DFT results

Experiment gives NbN (phase not stated) a formation enthalpy of -59 kcal/mol (298 K).
Task: estimate the GGA-PBE result for WC-type NbN in P-6m2.
Answer: heat of formation -1.17 eV/atom

Q: What does GGA-PBE give for ScBiO2Te in I4mm?
A: The lattice constant a is 3.866 Å and the unit-cell parameter c is 12.49 Å.

Q: What does GGA-PBE give for P substituting for Si (next to 3 C and 1 Si) in Si3Ge2C3 in Cmm2 (16.7% P)?
A: The lattice constant a is 6.692 Å, the length of lattice vector b is 6.762 Å, the unit-cell parameter c is 4.781 Å, the average bond length at the dopant site (4 nearest neighbors) is 1.993 Å and the relative change in mean atomic volume is -0.784 %.

As measured, BN (P-6m2) has an optical gap of 6.1 eV (film, 1 layer, 10 K, deep-UV reflectance and photoluminescence).
Task: estimate the HSE result for a 2D form of hexagonal BN in P-6m2, hexagonal (2 ML).
Answer: calculated energy gap 5.76 eV

Task: estimate the r²SCAN result for a (001)-oriented surface of tetragonal Zr2AlN3 in I4/mmm, tetragonal (thickness t = 20.0 Å).
Answer: mean density of states in a window of roughly ±0.2 eV centred on EF 0.276 states/eV per atom

Task: estimate the rev-vdW-DF2 result for monoclinic BiSb3Se5S in Pm, monoclinic.
Answer: heat of formation -0.31 eV/atom

Task: estimate the GGA-PBE result for a 2D form of Sn3Se4S2.
Answer: EA 5.13 eV

Task: estimate the GGA-PBE result for KHgSb in P-6m2.
Answer: V/N 37.1 Å³/atom

Task: estimate the GGA-PBE result for a (010) film of ZrNi (about 10 Å thick).
Answer: mean density of states in a window of roughly ±0.2 eV centred on EF 0.914 states/eV per atom

Task: estimate the PET-OMAD-S (machine-learned potential) result for tetragonal RbInTe2 in I4/mcm, tetragonal.
Answer: V/N 35.2 Å³/atom

Q: What does PBE+D3(BJ) give for Ga at the Zn position (site 2 of 5) in rhombohedral ordered ZnS0.6Se0.4 in R3m, rhombohedral (doped with 20% gallium)?
A: The calculated widest band gap in the vicinity of the Fermi level is 0.532 eV and the calculated HOMO-LUMO energy gap ΔEHL is 0.000 eV.

Task: estimate the HSE result for a sheet of WS2.
Answer: calculated widest band gap in the vicinity of the Fermi level 2.299 eV and calculated HOMO-LUMO energy gap ΔEHL 2.299 eV